ordered Mg$_{0.25}$Zn$_{0.75}$S (space group P$\bar{4}$3m) was studied in DFT-HSE06, where its calculated band gap equals 3.6 eV. Experiment gives Mg0.25Zn0.75S (alloy, P63mc) a band gap of 3.95 eV (film, 300 K, optical transmission).
V2WO8 (space group Cmm2) was studied in DFT-HSE06, where its calculated E$_{g}$ (direct) equals 2.95 eV.
Within DFT-HSE06, ordered Hf$_{0.5}$Ti$_{0.5}$O$_{2}$ (space group P2$_{1}$/c) is found to have a calculated E$_{g}$ (direct) of 4.71 eV and a calculated band-gap energy (incl. SOC) of 4.67 eV. Experiment gives Hf0.5Ti0.5O2 (orthorhombic, Pbcn) an optical gap of 3.42 eV (nanostructure, nanocrystalline sputtered film, allowed indirect transition, optical transmission).
Cs2Te3 (space group Cmc21) (temperature: 300) was studied in DFT-HSE06, where its HSE06 lattice thermal conductivity κ$_{lat}$ in the c direction at 300 K from the phonon Boltzmann equation equals 0.24 W/m·K.
ScC$_{2}$O$_{4}$N$_{2}$H$_{4}$F (space group P4/n) was studied in DFT-HSE06, where its ε$_{∞}$ equals 2.31, its lowest optical phonon frequency at Γ equals 28 cm-1 and its maximum phonon frequency ω$_{max}$ at Γ (with NAC) equals 3654 cm-1.
Y$_{3}$C$_{12}$Sb$_{2}$ (space group P$\bar{3}$m1) (spin-orbit: if heavy) was studied in the Boltzmann equation for a metal (r²SCAN, scaled by Ziman's formula, with PBEsol's spin-orbit correction), where its phonon-limited resistivity at 77 K from the Ziman formula (r2SCAN, including any spin-orbit correction) equals 3.06 uOhm cm.
GeBrCl$_{2}$ (space group C2/c) was studied in r²SCAN+rVV10, where its magnetic moment per atom equals 0.0 μB/atom.
Sn$_{5}$AlNa (space group P2$_{1}$) was studied in r²SCAN+rVV10, where its shear modulus G equals 22 GPa and its Young's modulus E equals 56 GPa.
Sc4Ir7Ge6 (space group Im-3m) was studied in DFT-r2SCAN, where its bulk modulus K equals 193 GPa.
Within DD-RSH-CAM, silicon carbide (SiC) (space group Pbca) is found to have a calculated band gap of 3.8 eV. Experimentally, SiC (hexagonal, P63mc) has a band gap of 2.86 eV (single crystal).
ordered IrSn$_{1.75}$Ge$_{0.25}$ (space group P$\bar{4}$3m) was studied in DFT-r2SCAN, where its principal plasma energy ratio ħω_p,mid/ħω_p,max equals 1, its flat-surface absorptance averaged over the solar spectrum equals 40 %, its luminous transmittance in daylight (10 nm film) equals 36 %, its localised surface plasmon Q factor (−ε$_{1}$/ε$_{2}$) for 633 nm light equals 0.26, its reflectivity R(λ = 633 nm) equals 51 % and its polarization contrast in reflectance at 633 nm equals 0 points.
ScLaSe$_{3}$ (space group Pnma) was studied in DFT-r2SCAN, where its magnetic moment per atom equals 0.0 μB/atom.
AuTlS (space group P4$_{2}$/nmc) was studied in DFT-r2SCAN, where its crystal density equals 8.73 g/cm^3, its decomposition energy (negative if stable) equals 39 meV atom⁻¹ and its cohesive energy per atom equals 3.12 eV atom⁻¹.
Ta$_{2}$BiO$_{6}$ (space group P4/mmm) was studied in DFT-PBEsol, where its magnetic moment per atom equals 0.0 μB/atom.
TaNa$_{2}$H$_{6}$ (space group P$\bar{6}$2m) was studied in DFT-r2SCAN, where its ρ(300 K) equals 66 uOhm cm.
Within DFT-r2SCAN, Ta2NbB3O12 (space group I41/amd) is found to have a bulk modulus K of 293 GPa.
Within DFT-r2SCAN, MgTe$_{7}$ (space group C2) is found to have an E$_{f}$ of -0.2 eV atom⁻¹.
Within DFT-HSE06, B3 aluminum arsenide is found to have a calculated E$_{g}$ (direct) of 2.87 eV and a calculated band-gap energy (incl. SOC) of 1.99 eV. Experiment gives it a smallest direct gap of 2.95 eV (zincblende, 300 K) and a band gap of 2.16 eV (cubic, indirect).
Within r²SCAN+rVV10, InMg$_{2}$SbTe$_{2}$ (space group P6$_{3}$mc) is found to have a bulk modulus K of 41 GPa.
Cu$_{3}$NiMg$_{2}$ (space group R$\bar{3}$m) was studied in DFT-r2SCAN, where its E$_{f}$ equals -0.1 eV atom⁻¹.
Within DFT-r2SCAN, BaK$_{4}$Cs (space group P$\bar{3}$m1) is found to have a cell volume per atom of 81 Å³ per atom.
Within DFT-r2SCAN, LaTlO$_{3}$ (space group P6$_{3}$cm) is found to have an E$_{f}$ of -2.3 eV atom⁻¹.
Zn4In15GaO4N16 (space group P1) (gap: own, wavelength: 193, period: 100, width: 30, height: 150) was studied in r²SCAN+rVV10, with independent particles, where its film refractive index at 193 nm equals 1.99 and its film extinction coefficient at 193 nm equals 1.04.
Within r²SCAN+rVV10, Bi$_{2}$Ba$_{3}$O (space group Cmcm) is found to have a magnetic moment per atom of 0.0 μB/atom.